Computed values

compound  space group  case  experiment  theory  remark  energy of formation [eV/atom]
CdLaPb  P6_3mc  -  -  PBEsol  -  -0.46
C23H12F3NO6S4  P-1  -  -  MS-B86bl  doubtful: it includes the strain energy of another functional's geometry  -0.27
Al2As3In5Sb4  R3m  -  -  PBEsol  -  -0.13
CaGaLaSn  Amm2  -  -  PET-MAD-S 1.6 (machine-learned potential)  -  -0.75
MgPb4S4Se  R3m  -  -  r2SCAN  -  -0.82
CdPbTe2  P4/mmm  -  -  r2SCAN  -  -0.42
HfS2Se2Ta  C2/m  -  -  r2SCAN+rVV10  doubtful: it includes the strain energy of another functional's geometry  -1.35
C5Ti2WZr2  R3m  -  -  revTPSS  doubtful: it includes the strain energy of another functional's geometry  -0.79
Hf3Ru  Pm-3n  -  -  r2SCAN  -  -0.15
LaSb  P63/mmc  -  LaSb (Fm-3m): formation enthalpy -261.1 kJ/mol (300 K, direct-reaction isoperibol calorimetry)  RPA@r2SCAN  doubtful: it includes the strain energy of another functional's geometry  -1.23
CoGe4Ni4Ru2  P3m1  -  -  RPA@PBEsol  doubtful: it includes the strain energy of another functional's geometry  -0.11
BiIn2YTe6  Cm  -  -  rev-vdW-DF2  -  -0.50
Sr3Al2O6  I4/mmm  -  Sr3Al2O6 (Pa-3): formation enthalpy -3.3303 eV/atom (298 K)  LDA  doubtful: it includes the strain energy of another functional's geometry  -3.33
CHN  I4mm  -  -  r2SCAN+D4  doubtful: it includes the strain energy of another functional's geometry  0.28
C2CdGaZr4  P-6m2  -  -  PBEsol  -  -0.70
Y4Co4InGa  C2  spins ferromagnetic  -  rMS-RPBEl  doubtful: it includes the strain energy of another functional's geometry  -0.33
Ru4IrPdGe2  P-4m2  -  -  PBEsol  -  -0.03
Al2As4Ra2Sr  C2/m  -  -  PBEsol  -  -0.89
S4Se2Sn2Ta  P3m1  -  -  r2SCAN+D3(BJ)  doubtful: it includes the strain energy of another functional's geometry  -0.48
Ni2Si  Fm-3m  -  Ni2Si (orthorhombic, Pnma): formation enthalpy -34.1 kcal/mol (298 K)  HSE06  -  -0.39
CoMo2Ru7  P3m1  -  -  r2SCAN  -  0.09
Ag2Au9Co  C2/m  -  -  HSE06  doubtful: it includes the strain energy of another functional's geometry  -0.03
Ca3MgGe6  Pm  -  -  r2SCAN  -  -0.28
Cu3NbO4  I-42m  -  -  RPA@r2SCAN  -  -1.32
Al2Ga2NSb3  P3m1  -  -  PET-OMat-S (machine-learned potential)  -  0.06
Al4As3N  Pmm2  -  -  LDA  doubtful: it includes the strain energy of another functional's geometry  -0.64
Br2HfSe  R3m  -  -  LDA  doubtful: it relaxed to a cell whose proportions differ from the given one's by over 8%  -1.01
Zn3Sn3Se4Te2  C2/m  -  -  r2SCAN  -  -0.28
CsNa2O4V  I-42m  -  -  PBEsol  -  -2.15
CLaSi2V2  P4/mmm  -  -  vdW-DF-cx  doubtful: it includes the strain energy of another functional's geometry  -0.67
ScAl2  P6/mmm  -  ScAl2 (Fd-3m): formation enthalpy -141.6 kJ/mol (reaction calorimetry)  MACE-MPA-0 (machine-learned potential)  -  -0.46
Cd5SnSe4Te2  Pmm2  -  -  PBEsol  -  -0.23